DFT results

Within AM05, LaB6 [Pm-3m] is found to have a lattice constant a of 4.128 Å. Experimentally, it has a = 4.155 Å.
Cr3Si [Pm-3n] was studied in BLYP, where its lattice constant a equals 4.565 Å. Measurements on it find a = 4.56 Å (cubic).
Within vdW-DF-cx, full-Heusler GeRu₂Ti is found to have a lattice constant a of 6.021 Å. Experimentally, it has a = 6.034 Å (polycrystal, 300 K, powder X-ray diffraction).
Within OFR2, B1 PbSe is found to have a lattice constant a of 6.100 Å. Measurements on PbSe (Fm-3m) find a = 6.124 Å.
ThOTe [P4/nmm] was studied in r2SCAN+D4, where its lattice constant a equals 4.126 Å and its lattice constant c equals 7.690 Å. Experiment gives ThOTe (P4/nmm) a = 4.128, c = 7.558 Å (diffraction).
GeP₄Rb₄S₁₂ [C2/c, No. 15] was studied in GGA-PBEsol, where its lattice constant a equals 12.248 Å, its lattice constant b equals 8.098 Å, its lattice constant c equals 23.590 Å and its cell angle β equals 100.43 degrees.
bixbyite In₂O₃ [Ia3̄, No. 206] was studied in revPBE, where its lattice constant a equals 10.355 Å. In the lab, it shows a = 10.09 Å (powder, X-ray diffraction).
Within DFT-LDA, orthoferrite FeO₃Sm is found to have a lattice constant a of 5.380 Å, a lattice constant b of 7.414 Å and a lattice constant c of 5.202 Å. Experiment gives it a = 5.592, b = 7.706, c = 5.398 Å (diffraction, on the paper's own axes).
Within MS2, CoPS₃ [C2/m, No. 12] is found to have a lattice constant a of 5.693 Å, a lattice constant b of 10.121 Å, a lattice constant c of 6.863 Å and a cell angle β of 104.99 degrees. Measurements on it find a = 5.895, b = 10.19 Å (monoclinic layered, single crystal, 160 K, single-crystal neutron diffraction, on the paper's own axes).
Within DFT-LDA, A15 IrNb₃ is found to have a lattice constant a of 5.081 Å. In the lab, it shows a = 5.14 Å (A15).
C₂LaNi [Amm2, No. 38] was studied in HSE06+D3, where its lattice constant a equals 3.896 Å, its lattice constant b equals 4.494 Å and its lattice constant c equals 6.077 Å. As measured, C2LaNi (Amm2) has a = 3.957, b = 4.561, c = 6.199 Å (orthorhombic CeNiC2 type, 300 K, neutron powder diffraction, on the paper's own axes).
AgI₂O₈V [Pccn, No. 56] was studied in PBE0, where its lattice constant a equals 10.617 Å, its lattice constant b equals 18.725 Å and its lattice constant c equals 14.135 Å.
As₂Pt [Pa3̄, No. 205] was studied in GGA-PBE, where its lattice constant a equals 6.062 Å. As measured, it has a = 5.94 Å (sperrylite, pyrite type, X-ray diffraction).
Within r²SCAN, CaOSZn [P6₃mc, No. 186] is found to have a lattice constant a of 3.751 Å and a lattice constant c of 11.334 Å. As measured, it has a = 3.757 Å (hexagonal).
Within LAK, BaCuFSe [P4/nmm, No. 129] is found to have a lattice constant a of 4.274 Å and a lattice constant c of 9.334 Å. In the lab, it shows a = 4.239, c = 9.122 Å.
rhombohedral perovskite AlO₃Pr was studied in MS2, where its lattice constant a equals 5.334 Å and its lattice constant c equals 12.937 Å. When it is measured, a = 5.334, c = 12.97 Å (rhombohedral, hexagonal cell).
Within OFR2, sulvanite-type Cu₃NbS₄ is found to have a lattice constant a of 5.437 Å. In experiments on Cu3NbS4 (P-43m), a = 5.501 Å (powder XRD).
Within r2SCAN0, corundum-type O₃V₂ [R3̄c, No. 167] is found to have a lattice constant a of 5.021 Å and a lattice constant c of 13.764 Å. In the lab, it shows a = 4.954, c = 14.008 Å (karelianite).
dioptase (CuSiO₃·H₂O) was studied in PBE0, where its lattice constant a equals 14.620 Å and its lattice constant c equals 7.766 Å. In experiments on it, a = 14.61, c = 7.8 Å (dioptase (phenacite type), 298 K, X-ray diffraction).
BaCuGd₂O₅ [Pnma, No. 62] was studied in r2SCAN+D3, where its lattice constant a equals 12.240 Å, its lattice constant b equals 5.703 Å and its lattice constant c equals 7.197 Å. In experiments on it, a = 12.321, b = 5.724, c = 7.226 Å (diffraction, on the paper's own axes).
AsZn [Pbca, No. 61] was studied in PBE+D3, where its lattice constant a equals 5.648 Å, its lattice constant b equals 7.221 Å and its lattice constant c equals 7.509 Å. As measured, AsZn (Pbca) has a = 5.673, b = 7.275, c = 7.557 Å (300 K, diffraction, on the paper's own axes).
Within MS2, Bi₂Cl₃Cs₃I₆ [P3̄m1, No. 164] is found to have a lattice constant a of 8.325 Å and a lattice constant c of 10.106 Å. Measurements on it find a = 8.244, c = 10.034 Å (trigonal layered <111> halide perovskite, 300 K, synchrotron powder XRD refinement).
AuSc [Pm3̄m, No. 221] was studied in AM05, where its lattice constant a equals 3.356 Å. Experiment gives AuSc (Pm-3m) a = 3.369 Å (experimental lattice constant quoted from earlier work).
C₂LuNi [Amm2, No. 38] was studied in r²SCAN, where its lattice constant a equals 3.462 Å, its lattice constant b equals 4.456 Å and its lattice constant c equals 5.921 Å. As measured, it has a = 3.451, b = 4.479, c = 5.986 Å (single crystal, 298 K, single-crystal XRD, on the paper's own axes).